Crystal; Space group; System; observed; Theory; Remark; Result
ordered Mg₀.₅Cd₀.₂₅Zn₀.₂₅Te; Cm; -1.5% uniaxial strain along [001]; -; GGA-PBEsol; -; atomic volume 32.0 Å^3/atom
Au-Sn compound Au₃Sn; Fm3̄m; -; -; HSEsol; doubtful; mean Fermi velocity ⟨vF⟩ 11.87 10⁵ m/s
Ga7N2As3Sb2; R3m; -; -; BEEF-vdW; -; DOS within ~0.4 eV of EF 0.148 states/eV per atom
CaRuPtSi₂ (calcium ruthenium platinum silicide); I4̄m2; -; -; SevenNet-l3i5 (machine-learned potential); -; bulk modulus B0 125 GPa
W-Rh-Al compound WRh₂Al; P4/mmm; -1% biaxial strain in the (100) plane; -; PET-OMat-S (machine-learned potential); -; atomic volume 14.0 Å^3/atom
K₂PdS₂ (potassium palladium sulfide); Immm; -; -; RS-DDH; -; computed band gap Eg 2.53 eV
ZrMoSn₂S₈ (zirconium molybdenum tin sulfide); C2/m; -; -; r²SCAN; -; atomic volume 23.3 Å^3/atom
ordered Mg₀.₂₅Zn₀.₅Hg₀.₂₅Se; I4̄; -; -; TM; -; electron effective mass 0.11 m_e
AlCoAg14; Cmmm; -; -; GGA-PBEsol; -; magnetization M 0.11 Bohr magnetons per atom
C₅₀H₆₀N₄S₂; P1̄; -; a = 7.207, b = 7.742, c = 21.258 Å (293 K, X-ray diffraction, on the paper's own axes); r²SCAN+D3(BJ); -; "lattice parameter a 7.055 angstrom; lattice parameter b 7.568 angstrom; unit cell dimension c 20.64 angstrom; mass per unit volume 1.239 g cm⁻³; average nearest-neighbor distance 1.139 angstrom; minimum first-shell coordination distance d_min of N 1.157 angstrom"
Sr₂Pt₄Si₃ (strontium platinum silicide); I4̄m2; -3% biaxial strain in the (100) plane; -; r²SCAN-L; -; "n(193 nm) 1.482; imaginary part of the refractive index at 193 nm 1.521"
Zr-Ta-Nb-Ru compound Zr₂Ta₂NbRu; C2/m; -; -; GGA-PBEsol; -; "reflectance R at λ = 589 nm 66.18 %; n(589 nm) 3.806; imaginary part of the refractive index at 589 nm 4.681; n(193 nm) 1.230; imaginary part of the refractive index at 193 nm 2.728"